DFT results

* 1T-vanadium disulfide, +2.4% uniaxial strain along [11-20]: HSE06+D3(BJ) (remark: without LO-TO splitting) ω_max(Γ) 436 1/cm; vs experiment: unstrained VS2 (P-3m1): highest zone-centre phonon = 390 cm⁻¹ (powder, 5 K, far-infrared absorption in a CsI pellet)
* orthorhombic GaAlB₂N₄ [Amm2]: WC harmonic mean of the directional hole effective masses 0.627 m_e
* trigonal PdInNiSn₂ [P3m1], on the lattice of PdAuNiSn2: DFT-PBEsol softest optical mode frequency at q = 0 (negative if unstable) 80.19 1/cm
* trigonal TlCu₃S₂ [P3̄m1], on the lattice of KCu3S2: DFT-HSE06 calculated Eg^dir 1.808 eV
* Ba2CuZn [R3m]: rev-vdW-DF2 DOS near EF (about ±0.2 eV) 0.852 states/eV per atom, ⟨vF⟩ 3.869 10⁵ m/s
* rhombohedral GePTe₃ [R3̄]: rVV10 softest optical mode frequency at q = 0 (negative if unstable) 36.20 1/cm
* Y2CuAgC [P4/mmm]: DFT-HSE06 mean atomic volume 19.1 Å³ per atom
* tetragonal AgHg₂AlSe₄ [I4̄2m]: DD-r²SCANH+SOC calculated Eg^dir 0.946 eV